DFT results

| Compound | Symmetry | Case | lab value | Theory | Remark | Result |
|---|---|---|---|---|---|---|
| Sr2CaMgO4 | I-4m2 | - | - | r2SCAN | - | hole mass (harmonic mean over directions) 1.138 m_e; highest zone-centre vibration of the computed cell 429.6 cm⁻¹ |
| In4NSbAs2 | Pm | - | - | PBEsol | - | density of states within about 0.4 eV of the Fermi level 0.143 states/eV per atom; highest zone-centre vibration of the computed cell 461.8 cm⁻¹; energy of mixing from In4NAs3 and In4NSb3 in the Pmm2 structure 17.94 meV/atom |
| scandium orthoaluminate | P2_1/m | - | - | HSE06 | without LO-TO splitting | top optical phonon 817 cm-1 |
| MgGa | Cmmm | - | - | r2SCAN | - | density of states within about 0.4 eV of the Fermi level 0.306 states/eV per atom |
| iron diboride | Pnma | - | FeB2 (P6/mmm): volume = 8.12 Å³/atom (diffraction) | PBEsol | - | volume 7.0 Å³/atom |
| MgZn2P2 | P-3m1 | - | - | HLE17 | - | theoretical smallest direct gap 1.999 eV |
| ordered Mg0.2Cd0.8S | R3m | biaxial ε_∥ = -1.2%, (11-20) plane | - | PET-MAD-S 1.6 (machine-learned potential) | - | volume 24.5 Å³/atom |
| Pb2SnZnSe4 | Pm | on the lattice of Pb2SnZnS4 | - | r2SCAN | without LO-TO splitting | top optical phonon 218 cm-1 |